{"formula": "rutile-type silica", "xc": "optB88-vdW", "calculated band gap Eg [eV]": 5.38, "lab value": "optical gap 8.75 eV (single crystal, 290 K, optical absorption threshold)"}
{"formula": "W2Se3Te", "sg": "P-3m1", "case": "P-3m1 order with 5% unlike pairs", "xc": "PBE+D3(BJ)", "calculated band gap Eg [eV]": 0.60}
{"formula": "barium monoferrite (BaFe2S4)", "case": "uniaxial [100] strain of +2%", "xc": "PBE+U", "calculated band gap Eg [eV]": 1.38}
{"formula": "YInAlN3", "sg": "P3m1", "xc": "optB88-vdW", "calculated band gap Eg [eV]": 1.60}
{"formula": "Ba2 Cu1 Hg1 O4", "sg": "P4/mmm, tetragonal", "xc": "DFT (r2SCAN)", "calculated band gap Eg [eV]": 0.00}
{"formula": "Mg3Pb3S5Se", "sg": "P3m1", "xc": "HSE06@PBE", "calculated band gap Eg [eV]": 0.91}
{"formula": "Ba1 Pb7 S12 Zn4", "sg": "Pm, monoclinic", "xc": "DFT (PBEsol)", "calculated band gap Eg [eV]": 1.27}
{"formula": "Ga2S2Se", "sg": "Imm2", "xc": "DFT (PBE)", "calculated band gap Eg [eV]": 0.49}
{"formula": "C1 N1 Nb1 Zr1", "sg": "P4/mmm, tetragonal", "case": "uniaxial [001] strain of -0.5%", "xc": "DFT (r2SCAN)", "calculated band gap Eg [eV]": 0.00}
{"formula": "spinel manganese thiochromite", "sg": "Fd-3m, cubic", "xc": "DFT (r2SCAN)", "remark": "not the ground state", "calculated band gap Eg [eV]": 1.15}
{"formula": "ordered Sc0.25In0.25Al0.5N", "sg": "P3m1, trigonal", "case": "-2.25% equibiaxial strain in (11-20), other strain components zero", "xc": "hybrid DFT (HSE06)", "calculated band gap Eg [eV]": 2.87}
{"formula": "ordered Sn0.25Si0.25Ge0.5", "sg": "Pm, monoclinic", "case": "ordered Pm structure with 44% unlike-atom pairs", "xc": "optB86b-vdW", "calculated band gap Eg [eV]": 0.00}